With HSE06, we obtain for a monoclinic bismuth scandate(001) slab [C2/m] (terminated by O over Bi, from the bulk band edges) an ionization energy of 5.80 eV.
With HSE06, we obtain for a rhombohedral BaSrSeS(10-14) slab [R3m] (terminated by BaSrSeS over BaSrSeS, from the bulk band edges) an ionization energy of 4.94 eV.
Calculations on the (11-20) surface of Mg3IrO6 [R-3] (ending in O over 2 Mg, from the bulk band edges) with r2SCAN yield an ionization energy of 5.89 eV.
With HSE06, we obtain for the (001) facet of alpha-dicalcium silicate hydrate (Ca2SiO3(OH)2) (terminated by half a plane of O over H, O, Si, Ca, 2 O and H, from the bulk band edges) an ionization energy of 7.56 eV.
With HSE06, we obtain for an elpasolite Cs2NaBiF6(100) slab (terminated by half a plane of Cs2F2 over NaBiF4, from the bulk band edges) an ionization energy of 6.09 eV.
Calculations on an orthorhombic CuCrHfS4(110) slab [Imma] (terminated by half a plane of Cu over S, from the bulk band edges) with r2SCAN yield an ionization energy of 5.43 eV.
Calculations on a monoclinic C6H8Cl2O4Pb2(011) slab [P21/c] (terminated by Cl over Cl, half a plane of Pb, H, HO, H5O, C, PbH, C3O, C, CO and Cl, from the bulk band edges) with r2SCAN+rVV10 yield an ionization energy of 7.40 eV.
Calculations on a tetragonal CdZnGe2As4(001) slab [I-4] (terminated by half a plane of CdGe over 2 As, from the bulk band edges) with HSE06 yield an ionization energy of 4.56 eV.
With r2SCAN+rVV10, we obtain for a rhombohedral TlLuSe2(0001) slab [R-3m] (terminated by half a plane of Tl over Se, from the bulk band edges) an ionization energy of 3.55 eV.
With HSE06, we obtain for an orthorhombic SrCaSn2O6(010) slab [Pmn21] (terminated by 2 O over Ca, from the bulk band edges) an ionization energy of 7.91 eV.
Calculations on a monoclinic C3H6N7NaO2(11-2) slab [C2/c] (terminated by H (out of CH2NO2) over N (out of HN2), N, C (out of CN2), CN, 2 N (out of CN2), HN (out of HN2), CNO (out of CH2NO2), Na2H5 (out of Na2H6), CH2NO2, HN2, N, CN2, CN, CN, CN2, N, HN2, CH2NO2 and Na2H6, from the bulk band edges) with HSE06 yield an ionization energy of 7.63 eV.
With HSE06, we obtain for the (100) surface of Bi2Se3 [P21/m] (ending in Se over BiSe, from the bulk band edges) an ionization energy of 5.80 eV.
With HSE06, we obtain for a trigonal InGeSe3(10-13) slab [P-31m] (terminated by Se over Se, Ge (out of GeSe), Se (out of GeSe), In, Se and Se, from the bulk band edges) an ionization energy of 6.21 eV.
With HSE06, we obtain for a monoclinic InGa7N8(021) slab [Cm] (terminated by Ga4N3 over N, from the bulk band edges) an ionization energy of 6.42 eV.
As measured, GeSe (orthorhombic (GeS-type, Pnma)) has an ionisation energy of 5.47 eV (photoemission). Calculations on an α-germanium selenide(201) slab [Pnma] (terminated by Se over Se and 2 Ge, from the bulk band edges) with HSE06 yield an ionization energy of 5.41 eV.
Calculations on the (101) surface of InGa2As3 [Cc] (ending in As over InGa2As, from the bulk band edges) with HSE06 yield an ionization energy of 5.24 eV.
With r2SCAN+rVV10, we obtain for the (010) surface of Ca2GeS4 [Pnma] (ending in half a plane of Ca over S, from the bulk band edges) an ionization energy of 5.98 eV.
With r2SCAN, we obtain for a monoclinic InF2(111) slab [C2/c] (terminated by F over F and F, from the bulk band edges) an ionization energy of 5.58 eV.
Calculations on the (100) surface of Sr3SiO5 [I4/mcm] (ending in Sr over 2 O, from the bulk band edges) with HSE06 (remark: The ionisation energy lies outside the usual range, so it may be wrong) yield an ionization energy of 2.39 eV.
With HSE06, we obtain for the (110) surface of half-Heusler VRuSb [F-43m] (ending in VRuSb over VRuSb, from the bulk band edges) an ionization energy of 4.69 eV.
With HSE06, we obtain for a monoclinic Rb2PaF7(20-1) slab [C2/c] (terminated by half a plane of F over half a plane of F and F, from the bulk band edges) an ionization energy of 10.26 eV.
Calculations on the (203) surface of YZr4O9 [P1] (ending in Zr2O4 over YZrO3, from the bulk band edges) with HSE06 yield an ionization energy of 2.81 eV.
Calculations on the (100) surface of Cr2XeF10 [P-1] (ending in F over XeF, from the bulk band edges) with HSE06 yield an ionization energy of 9.20 eV.
Calculations on an ilmenite cobalt titanate(0001) slab (terminated by Co over 3 O, from the bulk band edges) with HSE06 yield an ionization energy of 5.77 eV.
With HSE06, we obtain for an orthorhombic BaYCuTe3(130) slab [Cmcm] (terminated by Cu over Ba, from the bulk band edges) an ionization energy of 4.32 eV.
Calculations on a double perovskite Ca2InOsO6(010) slab (terminated by O over O, from the bulk band edges) with HSE06 yield an ionization energy of 6.11 eV.
In experiments on CdS (phase not stated), the ionisation energy is 7.26 eV (photothreshold). With r2SCAN+rVV10, we obtain for a rhombohedral cadmium sulfide(11-20) slab [R3m] (terminated by CdS over CdS, from the bulk band edges) an ionization energy of 6.32 eV.
Calculations on the (001) surface of B4C [Cm] (ending in 2 B over BC, from the bulk band edges) with HSE06 yield an ionization energy of 6.26 eV.
With r2SCAN, we obtain for the (110) surface of In2AlN3 [Cmc21] (ending in InAlN over N, from the bulk band edges) an ionization energy of 5.67 eV.
Calculations on an orthorhombic Gd2TiO5(101) slab [Pnma] (terminated by O over Ti, from the bulk band edges) with HSE06 yield an ionization energy of 7.12 eV.
Calculations on a tetragonal YCuOSe(001) slab [P4/nmm] (terminated by half a plane of Cu over Se, from the bulk band edges) with r2SCAN yield an ionization energy of 5.17 eV.
Calculations on a monoclinic C5H3ClCuNS(10-1) slab [P21/c] (terminated by H over SCl, H and C, from the bulk band edges) with HSE06 yield an ionization energy of 5.13 eV.